- Y2RhGe (Amm2): r2SCAN+rVV10 heat of formation -0.94 eV atom⁻¹
- Ga5Sn (Cmmm): r2SCAN crystal density 6.588 g/cm³, mean nearest-neighbor separation 2.932 angstrom, lattice constant a 4.297 angstrom, lattice constant b 12.56 angstrom, c-axis length 4.365 angstrom, mean bond length between the Ga site and its 12 nearest neighbours 3.021 angstrom
- Mg2In3AlO8 (R-3m): r2SCAN volume per atom 12.0 Å³/atom
- Sr2CuSi (R3m): PBEsol (remark: without LO-TO splitting) highest phonon wavenumber at q = 0 (without LO–TO splitting) 273 cm⁻¹
- ilmenite-type magnesium metastannate: r2SCAN heat of formation -2.31 eV atom⁻¹
- full-Heusler MnCo2Si, +1% biaxial strain in the (001) plane: HSE06 volume per atom 11.1 Å³/atom [measured: unstrained MnCo2Si (Fm-3m): volume 11.09 Å³/atom (diffraction)]
- Na2InGaSe4 (I-4), at 1.5 GPa: HSE06 calculated bandgap 2.63 eV
- CaScTaIr2 (I-4m2): PBEsol elastic stiffness c33 212.7 GPa, elastic stiffness c44 33.89 GPa, direction-averaged ω_p 2.756 eV, intraband plasma energy for polarisation parallel to the basal plane 2.542 eV, c-axis Drude plasma frequency 3.139 eV, directionally averaged resistivity–mean free path product 21.04 10⁻¹⁶ Ω m²